Calculated properties

lutetium-doped AlN, hexagonal BN-like polymorph with planarity enforced, 8.33% cation-site doping (εxx = εyy = +1% referred to the wurtzite phase's (0001) plane, one SQS realization, Al₄₄Lu₄N₄₈) was studied in DFT (PBEsol) (remark: not checked against measurements), where its unit-cell parameter a equals 3.196 Å and its c-axis lattice constant equals 4.417 Å.
Within DFT-LDA, w-Zn₀.₆₇Mg₀.₃₃O with 4.17% S on the anion sublattice (σ = 0, single SQS configuration, Zn₃₂Mg₁₆O₄₆S₂) (remark: not checked against measurements) is found to have a unit-cell parameter a of 3.227 Å and a c-axis lattice constant of 5.153 Å.
Within DFT-LDA, polar orthorhombic (Pca21) Hf₀.₅Zr₀.₅O₂ with Mg on 3.12% of the cation sites and compensating vacancies on 1.56% of the O sites ((111) film, -1% biaxial strain, one Zr₁₆Hf₁₅MgO₆₃ SQS) (remark: not checked against measurements) is found to have a unit-cell parameter a of 5.166 Å, a unit-cell edge b of 4.987 Å and a c-axis lattice constant of 5.008 Å.
Within DFT (PBEsol), w-Al₀.₆₇Sc₀.₃₃N:(Hf,C) with Hf substituting 2.08% of cations and C substituting 2.08% of anions (σ = 0, single SQS configuration, Al₃₁Sc₁₆HfCN₄₇) (remark: not checked against measurements) is found to have a unit-cell parameter a of 3.292 Å and a c-axis lattice constant of 4.940 Å.
Ag1 Ca1 (Cmcm) was studied in DFT (r2SCAN), where its a-axis lattice constant equals 4.091 Å, its unit-cell edge length b equals 11.3064 Å and its c lattice constant equals 4.6327 Å. When it is measured, a = 4.058, b = 11.457, c = 4.654 Å (diffraction, on the paper's own axes).
Within r2SCAN+rVV10, perovskite (SrTiO₃)_4 containing 3 substitutional Ba at Sr positions (lowest arrangement found, (001) film at +1% biaxial strain, space group Pmm2, pseudocubic axes a ≤ b) (remark: not checked against measurements; for one orientation of the dopants) is found to have a cell parameter a of 4.018 Å, a cell parameter along the b axis of 4.018 Å, a c lattice parameter of 3.930 Å, a Vf.u. of 63.44 Å³ and a mean octahedron–anion–octahedron bond angle of 172.5 deg.
Within DFT (PBEsol), wurtzite Al₀.₆₇Sc₀.₃₃N with germanium substituted on 6.25% of cation sites and a compensating cation-vacancy concentration of 2.08% of cation sites (σ = 0, single SQS configuration, Al₂₈Sc₁₆Ge₃N₄₈) (remark: not checked against measurements) is found to have a unit-cell parameter a of 3.274 Å and a c-axis lattice constant of 4.985 Å.
Within RPBE, LiNi2Si (Fm-3m) is found to have an a-axis lattice constant of 5.597 Å.
Within DFT (r2SCAN), La5Pb3P (P63/mcm) is found to have an a-axis lattice constant of 9.648 Å and a c lattice constant of 7.358 Å.
Within DFT (PBEsol), polar orthorhombic (Pca21) Hf₀.₅Zr₀.₅O₂ with B on 6.25% of the cation sites and compensating vacancies on 1.56% of the O sites (σ = 0, single SQS configuration, Hf₁₅Zr₁₅B₂O₆₃) (remark: not checked against measurements) is found to have a unit-cell parameter a of 5.233 Å, a unit-cell edge b of 5.053 Å and a c-axis lattice constant of 5.049 Å.
TiO₂ (anatase, 8 f.u.) with Ti partially replaced by 1 In and 1 Sb (most stable of the configurations tested, unstressed, P1 space group, axes in the ideal anatase setting with a ≤ b) was studied in r2SCAN+rVV10 (remark: not checked against measurements), where its cell parameter a equals 3.813 Å, its cell parameter along the b axis equals 3.826 Å, its c lattice parameter equals 9.832 Å, its Vf.u. equals 35.86 Å³ and its largest deviation of α, β or γ from 90° equals 0.1 deg.
Within r2SCAN+rVV10, zinc blende Al0.67Sc0.33N with Be on 2.08% of the cation sites and O on 2.08% of the anion sites (stress-free, one quasi-random Al31Sc16BeN47O cell) (remark: not checked against measurements) is found to have a unit-cell parameter a of 4.525 Å.
wurtzite GaN with 33.3% Lu on the cation sublattice (σ = 0, single SQS configuration, Ga₃₂Lu₁₆N₄₈) was studied in r2SCAN+rVV10 (remark: not checked against measurements), where its unit-cell parameter a equals 3.358 Å and its c-axis lattice constant equals 5.262 Å.
Within DFT (PBEsol), layered hexagonal (held flat) AlN with In on 16.7% of the cation sites, with the dopants filling whole columns along c (stress-free, Al40In8N48 cell) (remark: not checked against measurements) is found to have a unit-cell parameter a of 3.363 Å and a c-axis lattice constant of 4.343 Å.
Within DFT (PBEsol), wurtzite Ga₀.₇₅Sc₀.₂₅N with 16.7% La on the cation sublattice (σ = 0, single SQS configuration, Ga₂₈Sc₁₂La₈N₄₈) (remark: not checked against measurements) is found to have a unit-cell parameter a of 3.411 Å and a c-axis lattice constant of 5.306 Å.
perovskite (SrTiO₃)_8 containing 4 substitutional Ca at Sr positions ((001)-oriented film, 0% biaxial epitaxial strain, one SQS supercell, Pm symmetry, apc ≤ bpc) was studied in DFT-LDA (remark: not checked against measurements; for one orientation of the dopants), where its cell parameter a equals 3.823 Å, its cell parameter along the b axis equals 3.823 Å, its c lattice parameter equals 3.810 Å and its Vf.u. equals 55.67 Å³.
wurtzite GaN with titanium substituted on 12.5% of cation sites and a compensating cation-vacancy concentration of 4.17% of cation sites (σ = 0, single SQS configuration, Ga₄₀Ti₆N₄₈) was studied in DFT (r2SCAN) (remark: not checked against measurements), where its unit-cell parameter a equals 3.203 Å and its c-axis lattice constant equals 5.178 Å.
aluminum- and scandium-doped Pca2_1 Hf₀.₅Zr₀.₅O₂ with the two dopants on 3.12% and 3.12% of the cation sites respectively and 1.56% of the O sites vacant for charge compensation (σ = 0, single SQS configuration, Hf₁₅Zr₁₅AlScO₆₃) was studied in DFT (PBEsol) (remark: not checked against measurements), where its unit-cell parameter a equals 5.237 Å, its unit-cell edge b equals 5.032 Å and its c-axis lattice constant equals 5.063 Å.
Within DFT (PBEsol), a rutile TiO₂ supercell (16 formula units) containing 1 oxygen vacancy and 2 Al substituting for Ti (lowest-energy arrangement considered, +1% biaxial epitaxial strain, (100) film, SG P1, axes as in ideal rutile) (remark: not checked against measurements; the rutile cell can't hold a distortion that may lower it) is found to have a cell parameter a of 4.529 Å, a cell parameter along the b axis of 4.626 Å, a c lattice parameter of 2.962 Å, a Vf.u. of 31.02 Å³ and a largest deviation of α, β or γ from 90° of 1.1 deg.
wurtzite Zn₀.₆₇Mg₀.₃₃O with yttrium substituted on 8.33% of cation sites and a compensating cation-vacancy concentration of 4.17% of cation sites (σ = 0, single SQS configuration, Zn₂₆Mg₁₆Y₄O₄₈) was studied in hybrid DFT (HSE06) (remark: not checked against measurements), where its unit-cell parameter a equals 3.282 Å and its c-axis lattice constant equals 5.195 Å.
TiN (Fm-3m) (under a constant hydrostatic pressure of 8 GPa) was studied in RPBE, where its a-axis lattice constant equals 4.232 Å. In experiments on TiN (Fm-3m) at ambient pressure, a = 4.244 Å.
Within DFT (PBEsol), a rutile (100) TiO₂/ZrO₂ SL (5/1 cation-layer stacking, stress-free, P2 symmetry, ideal rutile axes) (remark: not checked against measurements; the rutile cell can't hold a distortion that may lower it) is found to have a cell parameter a of 4.639 Å, a cell parameter along the b axis of 4.629 Å, a c lattice parameter of 3.010 Å, a Vf.u. of 32.31 Å³ and a largest deviation of α, β or γ from 90° of 0.2 deg.
polar orthorhombic (Pca21) ZrO₂ with Sm on 6.25% of the cation sites and compensating vacancies on 1.56% of the O sites (σ = 0, single SQS configuration, Zr₃₀Sm₂O₆₃) was studied in DFT-LDA (remark: not checked against measurements), where its unit-cell parameter a equals 5.230 Å, its unit-cell edge b equals 5.037 Å and its c-axis lattice constant equals 5.066 Å.
wurtzite GaN with Lu on 16.7% of the cation sites ((0001) film at -2% biaxial strain, one quasi-random Ga40Lu8N48 cell) was studied in DFT (r2SCAN) (remark: not checked against measurements), where its unit-cell parameter a equals 3.207 Å and its c-axis lattice constant equals 5.321 Å.